Calculated properties

compound  space group  system  method  remark  result  lab value
CaInGe  P3m1  lattice parameters set to BaInGe values  BLYP  -  density of states within about 0.2 eV of the Fermi energy 0.551 states/eV per atom; Fermi-surface average of vF 4.798 10⁵ m/s  -
MoRuIrO₆  P3m1  biaxially strained by -0.5% in the (0001) plane  r²SCAN  -  density of states within about 0.2 eV of the Fermi energy 0.261 states/eV per atom; spin polarisation of the electronic states near the Fermi level 8.30 %; maximum local spin moment 1.373 Bohr magnetons; E(ε) − E(0) 0.872 meV/atom; mean biaxial stress (tension positive) -2.829 GPa  -
L12 Pt₃Sn  -  ε_biax = +2% in the (001) plane, all other strains zero  WC  -  density of states within about 0.2 eV of the Fermi energy 0.320 states/eV per atom; Fermi-surface average of vF 2.947 10⁵ m/s  -
V2In  I4/mmm  -  GGA-PBEsol  -  density of states within about 0.2 eV of the Fermi energy 0.711 states/eV per atom; Fermi-surface average of vF 3.448 10⁵ m/s; isotropic shear modulus μ (Hill approximation) 91.11 GPa; isotropic Young's modulus in the Voigt–Reuss–Hill (VRH) scheme 226.4 GPa; elastic stiffness constant C11 249.2 GPa; elastic stiffness constant C12 117.3 GPa  -
V2Pt3Zn  P4/mmm  -  MS0  -  density of states within about 0.2 eV of the Fermi energy 0.509 states/eV per atom  -
WRuIr₂  I4/mmm  -  DFT-LDA  -  density of states within about 0.2 eV of the Fermi energy 0.673 states/eV per atom; Fermi-surface average of vF 4.813 10⁵ m/s  -
TiPdSi₂  Pmn2₁  -  r2SCAN-L  -  density of states within about 0.2 eV of the Fermi energy 0.420 states/eV per atom  -
ordered In₁.₅Ga₀.₅Se₃  R3  -  GGA-PBEsol  -  density of states within about 0.2 eV of the Fermi energy 0.136 states/eV per atom  -
ScTi3Sb2P2  P3m1  -  r²SCAN  -  density of states within about 0.2 eV of the Fermi energy 0.551 states/eV per atom  -
CV₂  P-3m1  [11-20] axis strained uniaxially by -2.4%  DFT-LDA  -  density of states within about 0.2 eV of the Fermi energy 0.542 states/eV per atom; E(ε) − E(0) 6.964 meV/atom; σ (uniaxial, tension positive) -9.317 GPa  -
LaRh₂B₂O  I4/mmm  [110]–[001] shear strain: +1.5%  HSE  -  density of states within about 0.2 eV of the Fermi energy 0.278 states/eV per atom; E(ε) − E(0) 0.810 meV/atom; shear stress component 1.419 GPa  -
body-centered cubic wolfram  -  -  r²SCAN  -  density of states within about 0.2 eV of the Fermi energy 0.397 states/eV per atom; Fermi-surface average of vF 8.509 10⁵ m/s; ħω_p (directional average) 7.520 eV; ρ × λ (directional average) 8.885 10⁻¹⁶ Ω m²  plasma energy 6.4 eV; W (Im-3m): product of resistivity and mean free path 10.1 10⁻¹⁶ Ω m² (film, by Fuchs' model, Fuchs-Sondheimer fit of resistivity against thickness)
Nb₄C₂SnS  P-6m2  -  rVV10  -  density of states within about 0.2 eV of the Fermi energy 0.453 states/eV per atom  -
MoZn₃  Pm-3m  -  WC  -  density of states within about 0.2 eV of the Fermi energy 0.259 states/eV per atom; Fermi-surface average of vF 5.025 10⁵ m/s  -
Sc2SiTe  R3m  on the lattice of Sc2GeTe  DFT-LDA  -  density of states within about 0.2 eV of the Fermi energy 0.336 states/eV per atom; Fermi-surface average of vF 4.157 10⁵ m/s  -
nickel disulphide (NiS₂)  P-3m1  -  rVV10  -  density of states within about 0.2 eV of the Fermi energy 0.457 states/eV per atom; Fermi-surface average of vF 3.849 10⁵ m/s  -
Ti₆CuTe₂  P-62m  -  GGA-PBEsol  doubtful: the average over energy may be far from the value at the Fermi level itself, and can even change the other way  density of states within about 0.2 eV of the Fermi energy 0.706 states/eV per atom  -
Na₂KPdCl₅F  Cm  -  GGA-PBEsol  -  density of states within about 0.2 eV of the Fermi energy 0.219 states/eV per atom  -
L21 NbNi₂Ga  -  -  TPSS  -  density of states within about 0.2 eV of the Fermi energy 0.595 states/eV per atom; Fermi-surface average of vF 3.265 10⁵ m/s  -
dicopper tin trisulfide (Cu₂SnS₃)  Imm2  biaxially strained by +1% in the (001) plane  r²SCAN  -  density of states within about 0.2 eV of the Fermi energy 0.046 states/eV per atom; E(ε) − E(0) 1.011 meV/atom; mean biaxial stress (tension positive) 0.808 GPa  -
nickel monogermanide (NiGe)  P4/nmm  -  mBEEF  -  density of states within about 0.2 eV of the Fermi energy 0.296 states/eV per atom; Fermi-surface average of vF 6.522 10⁵ m/s  -
Ir₃Si₂  P-3m1  -  MS-PBEl  -  density of states within about 0.2 eV of the Fermi energy 0.199 states/eV per atom  -
Y5SbP4  Immm  +2.25% shear strain between [010] and [001]  HSE  -  density of states within about 0.2 eV of the Fermi energy 0.077 states/eV per atom; E(ε) − E(0) 1.685 meV/atom; shear stress component 0.991 GPa  -
ordered In₀.₂₅Ga₀.₇₅As₀.₂₅Sb₀.₇₅  R3m  -  HSE  -  density of states within about 0.2 eV of the Fermi energy 0.032 states/eV per atom  -